We ran PET-OMat-S (machine-learned potential) on ordered CdS0.5Se0.5 in P3m1 and found that its volume is 28 Å³ per atom. When ordered Mg0.5Zn0.5S0.5Se0.5 in P3m1 is calculated with PBEsol, the volume is 23 Å³ per atom. We ran PBE on manganese aluminum antimonide (Mn2AlSb) in P21 (+1.6% biaxial strain in the (100) plane) and found that its volume is 16 Å³ per atom. When α-quartz SiO2 in P3121 (+2% uniaxial strain along [0001]) is calculated with BKS (force field), the volume is 13 Å³ per atom. Experimentally, unstrained SiO2 (P3121) has a volume of 12.58 Å³/atom (diffraction). We ran LDA on ordered Sr0.5Ca0.5Zr0.5Ti0.5O3 in P-42c (+1% uniaxial strain along [001]) and found that its volume is 12 Å³ per atom. When zinc-blende InP in F-43m (-1.5% biaxial strain in the (001) plane) is calculated with Vashishta (force field), the volume is 25 Å³ per atom. Measurements on unstrained InP (F-43m) find a volume of 25.41 Å³/atom (diffraction). When Sn2C3Si3 in Cm is calculated with PBEsol, the volume is 15 Å³ per atom. We ran r²SCAN+rVV10 on intermetallic IrPt in R-3m and found that its volume is 15 Å³ per atom. When ordered W0.75Mo0.25O3 in P4 is calculated with PBE, the volume is 14 Å³ per atom. When Sb2Te in P4/nmm is calculated with LDA, the volume is 29 Å³ per atom. We ran PET-OMat-S (machine-learned potential) on SnWO5 in Pm (at 5 GPa) and found that its volume is 13 Å³ per atom. We ran r2SCAN on ordered Hg0.5Zn0.5S in Cm (-0.8% biaxial strain in the (001) plane) and found that its volume is 22 Å³ per atom. We ran EAM (force field) on ordered W0.875Mo0.125 in C2/m (+1.5% biaxial strain in the (001) plane) and found that its volume is 16 Å³ per atom. When CoMgCr4O8 in F-43m is calculated with PET-OMat-S (machine-learned potential) (remark: not the ground state), the volume is 11 Å³ per atom. When ordered TiW0.5Mo0.5Si2 in Pm (+2% biaxial strain in the (001) plane) is calculated with PET-MAD-S 1.6 (machine-learned potential) (remark: doubtful: it relaxed to a cell whose proportions differ from the given one's by over 8%), the volume is 15 Å³ per atom. We ran PBE+D3(BJ) on ZrPtP2I2 in Pm and found that its volume is 23 Å³ per atom. When CuSnO2 in P4mm is calculated with PBE+D3(BJ), the volume is 15 Å³ per atom. We ran PBEsol on scandium bismuth iron oxide (Sc2BiFeO6) in R3 (+1.5% biaxial strain in the (11-20) plane) and found that its volume is 12 Å³ per atom. We ran PBE on ordered Sn0.5Ge0.5 in Imm2 and found that its volume is 30 Å³ per atom. When HgSnSTe in R3m is calculated with PBE, the volume is 27 Å³ per atom. When rutile GeO2 in P42/mnm (-0.75% uniaxial strain along [001]) is calculated with rigid-ion Morse (force field), the volume is 9 Å³ per atom. Measurements on unstrained GeO2 (P42/mnm) find a volume of 9.26 Å³/atom (diffraction). We ran PBE on AgAsSe2 in P3m1 and found that its volume is 28 Å³ per atom. In experiments on AgAsSe2 (R-3m), the volume is 22.54 Å³/atom (diffraction). We ran PBE on intermetallic Fe5Co4Pt in P4/mmm and found that its volume is 12 Å³ per atom. When lead titanium tin oxide (Pb2TiSnO6) in P4mm is calculated with PBEsol, the volume is 13 Å³ per atom.